At the GGA-PBEsol level, SiGe4 in R-3m (at 3 GPa) (remark: doubtful: the gap is so narrow that the bands may be inverted) shows a reciprocal of the direction-averaged inverse hole effective mass of 0.075 m_0.
At the r2SCAN+D3(BJ)-ATM level, C7H3ClN2O2 in P-1 (at 1.5 GPa) (remark: doubtful) shows a reciprocal of the direction-averaged inverse hole effective mass of 3.529 m_0.
When InP (P63mc) is measured, the hole mass is 0.81 m_e (nanostructure, along c, magneto-photoluminescence up to 29 T). According to r²SCAN, WZ InP (+2.25% [0001]/[1-100] shear strain) has a reciprocal of the direction-averaged inverse hole effective mass of 0.201 m_0, a strain energy Es of 1.155 meV per atom and a shear stress of 0.639 GPa.
According to r2SCAN+D3(BJ), C6Cl4O2 in P21/c (-1.5% (001) biaxial strain) has a reciprocal of the direction-averaged inverse hole effective mass of 2.403 m_0.
According to r²SCAN, Ta2SnO6 in C2/c (at 20 GPa) has a reciprocal of the direction-averaged inverse hole effective mass of 0.606 m_0.
According to GGA-PBEsol, K4BeAsP in R3m (remark: doubtful) has a reciprocal of the direction-averaged inverse hole effective mass of 2.435 m_0.
At the r2SCAN-L level, LiZrIrSi in F-43m shows a reciprocal of the direction-averaged inverse hole effective mass of 0.703 m_0.
At the r2SCAN+D3(BJ) level, ZrP2O6H2 in P-3m1 (+0.8% biaxial strain in the (0001) plane) shows a reciprocal of the direction-averaged inverse hole effective mass of 1.861 m_0, a strain energy Es of 0.995 meV per atom and a mean in-plane normal stress in the tension-positive convention of 1.665 GPa.
At the GGA-PBEsol level, NaNbO3 in Pm-3m (at 8 GPa) (remark: doubtful) shows a reciprocal of the direction-averaged inverse hole effective mass of 1.547 m_0.
At the GAM level, CH2As4 in P1 shows a reciprocal of the direction-averaged inverse hole effective mass of 0.943 m_0.
At the r²SCAN level, half-Heusler ZrPdPb in F-43m shows a reciprocal of the direction-averaged inverse hole effective mass of 0.465 m_0, a shear modulus (VRH average) of 52.53 GPa, an E_VRH of 137.4 GPa, a C11 of 178.5 GPa and a C12 of 89.17 GPa.
According to revTPSS, Sc6WO12 in R-3 (+2% [1-100] uniaxial strain) (remark: doubtful) has a reciprocal of the direction-averaged inverse hole effective mass of 1.017 m_0.